In3As2Sb (Cmc21)
functional: HISS
calculated VBM–CBM gap: 0.4 eV

ScCuOS (P4/nmm), (100) surface plane, t_film = 14.4 Å
functional: OFR2
remark: doubtful: the cells may differ in a second way, such as a distortion that only some of them made, so their differences needn't come from the stated change
calculated VBM–CBM gap: 1.7 eV

InClBr2 (P1)
functional: mTASK
calculated VBM–CBM gap: 4.5 eV

Ca2AuGa (P4/mmm), (110) surface plane, t_film = 7.6 Å
functional: HSE06
calculated VBM–CBM gap: 0.0 eV

MnCo2Sn3 (Cmmm)
functional: PBEsol
calculated VBM–CBM gap: 0.0 eV

ScTiAg4 (P4/mmm)
functional: PBEsol+DMFT
calculated VBM–CBM gap: 0.0 eV

MnCo3Al4 (P4/mmm)
functional: HSE06
calculated VBM–CBM gap: 0.0 eV

Ca2MgTl4Al2 (C2/m)
functional: r2SCAN
calculated VBM–CBM gap: 0.0 eV

HfZrO4 (I4_1/amd)
functional: HSE06
calculated VBM–CBM gap: 5.2 eV

CaTl3 (Pm-3m), (111) surface plane, t_film = 16.5 Å
functional: HSE06
calculated VBM–CBM gap: 0.0 eV
observed: bulk CaTl3 (Pm-3m): band gap 0 eV (a metal, no gap)

TiPtAu (P4/nmm)
functional: TM
calculated VBM–CBM gap: 0.0 eV

Rb2NiSb2, (100) slab, thickness t ≈ 7 Å (ordered-cell indices), Bi substitution at the outermost Sb sites
functional: HSE12
calculated VBM–CBM gap: 1.2 eV

MnGaGe (P4/nmm)
functional: PBEsol
calculated VBM–CBM gap: 0.0 eV

Hg2Zn3Se2Te3 (R3m), (11-20) surface, 4.3 Å film
functional: HSE06
calculated VBM–CBM gap: 2.5 eV

Ag2Cr2SiS6 (C2/m), (010) surface plane, t_film = 10.2 Å
functional: HSE12
remark: not the ground state
calculated VBM–CBM gap: 2.0 eV

CaSb2F12 (C2), isolated sheet, number of layers: 1
functional: HSE06+D3(BJ)
calculated VBM–CBM gap: 7.5 eV

LiInF3 (P-1), (010) surface plane, t_film = 9.5 Å
functional: HSE06
calculated VBM–CBM gap: 0.0 eV

Ga3Al2PAs4 (Cm), (010) surface plane, t_film = 6.0 Å
functional: HSE06
calculated VBM–CBM gap: 0.9 eV

Co2AgCu (R3m)
functional: HSE12s
calculated VBM–CBM gap: 0.0 eV

Ti4RuAg (P4/mmm), (110) surface plane, t_film = 8.5 Å
functional: mBEEF
calculated VBM–CBM gap: 0.0 eV

Mg8Au3Bi2 (Cmmm), (010) surface plane, t_film = 14.6 Å
functional: HSE06
calculated VBM–CBM gap: 0.0 eV

Ca4Pt3 (R-3m), (10-11) surface plane, t_film = 12.4 Å
functional: OFR2
calculated VBM–CBM gap: 0.0 eV

LaPt4CuGa2 (R-3m)
functional: rev-vdW-DF2
calculated VBM–CBM gap: 0.0 eV

MgCd3TeSe3 (P1)
functional: AM05
calculated VBM–CBM gap: 0.8 eV

monoclinic Lu2O3 (C2/m), (100) surface, 11.2 Å film
functional: PBEsol
calculated VBM–CBM gap: 3.3 eV
observed: bulk Lu2O3 (Ia-3): band gap 5.79 eV (optical spectra)

Al4AsSb3 (P3m1), (11-20) surface plane, t_film = 10.6 Å
functional: HSE06
calculated VBM–CBM gap: 1.7 eV

RbSrSb (P4/nmm), (100) surface plane, t_film = 8.4 Å
functional: HSEsol
calculated VBM–CBM gap: 1.1 eV

PtPd5Cu6 (Cmmm), (010) surface plane, t_film = 12.6 Å
functional: HSE06
calculated VBM–CBM gap: 0.0 eV

CaLa2Cu2O6 (I4/mmm), (101) surface plane, t_film = 7.4 Å
functional: HSEsol
calculated VBM–CBM gap: 0.0 eV

Ag2RhAu (Cmmm)
functional: MVS
calculated VBM–CBM gap: 0.0 eV

WMoIrAg (Pmm2), (010) surface plane, t_film = 11.2 Å
functional: r2SCAN
calculated VBM–CBM gap: 0.0 eV

HfTi3V6Mo4 (Cm)
functional: PBEsol
calculated VBM–CBM gap: 0.0 eV